Computed values

## N2SeS2O2 [C2/c], at 2 GPa
DFT-LDA results
volume: 15 Å³/atom

## strontium silver silicide SrAgSi3 [I4mm], +1.2% biaxial strain in the (110) plane
r2SCAN+D3(BJ) results
volume: 20 Å³/atom

## Ir10NiAg intermetallic [I4/mmm]
GGA-PBEsol results
volume: 14 Å³/atom

## aluminum gallium nitride AlGa2N3 [Imm2]
r²SCAN results
volume: 11 Å³/atom

## zinc(II) oxide [P63/m]
GAM results
volume: 15 Å³/atom
experimental value: ZnO (P63mc): volume 11.90 Å³/atom (293 K, diffraction)

## Pb5Ge3Si2 [R3m]
r²SCAN results
volume: 29 Å³/atom

## RbZnI3 [Cmc21]
HSE results
volume: 48 Å³/atom

## Y2HfTi3Ir4 intermetallic [C222], -0.8% uniaxial strain along [100]
HSE results
volume: 20 Å³/atom

## In2Al4N3Sb3 [P3m1]
DFT-LDA results
volume: 20 Å³/atom

## lanthanum indium telluride LaInTe2 [R3m], -2% uniaxial strain along [11-20]
r²SCAN results
volume: 38 Å³/atom

## barium copper selenide BaCu2Se2 [P-3m1]
r²SCAN results
volume: 23 Å³/atom
experimental value: BaCu2Se2 (Pnma): volume 21.78 Å³/atom (diffraction)

## Y2ZnIn [P4/mmm], -1.2% uniaxial strain along [001]
r²SCAN results
volume: 24 Å³/atom

## AgInSn intermetallic [I4mm]
PET-MAD-S 1.6 (machine-learned potential) results
volume: 23 Å³/atom

## sodium actinium lutetium sulfide Na2AcLuS4 [P2/m]
rMS-RPBEl results
volume: 25 Å³/atom

## strontium gold antimonide Sr2AuSb [Fm-3m]
r²SCAN results
volume: 31 Å³/atom

## hafnium cobalt nickel silicide HfCoNiSi3 [R3m], -0.5% biaxial strain in the (0001) plane
TM results
volume: 14 Å³/atom

## tantalum vanadium aluminum nitride Ta2VAlN2 [P4/nmm]
HSE03 results
volume: 12 Å³/atom

## strontium platinum hydride Sr2PtH4 [I4/mmm], +2% biaxial strain in the (001) plane
optB88-vdW results
volume: 15 Å³/atom

## Rh2O3(II)-type indium(III) oxide, +3% biaxial strain in the (010) plane
HSE results
volume: 13 Å³/atom
experimental value: unstrained In2O3 (R-3c): volume 12.61 Å³/atom (diffraction)

## indium bismuth antimonide In4BiSb3 [P-43m], +2.4% uniaxial strain along [001]
GGA-PBEsol results
volume: 36 Å³/atom

## AcBr2I [Cmcm]
r²SCAN results
volume: 35 Å³/atom

## InBi2O4Br [P4/mmm]
r²SCAN results
volume: 17 Å³/atom

## 2H-WS2 [P63/mmc]
rVV10 results
volume: 19 Å³/atom
experimental value: volume 17.68 Å³/atom (diffraction)

## SrCaNBr [P2/m]
DFT-LDA results
volume: 21 Å³/atom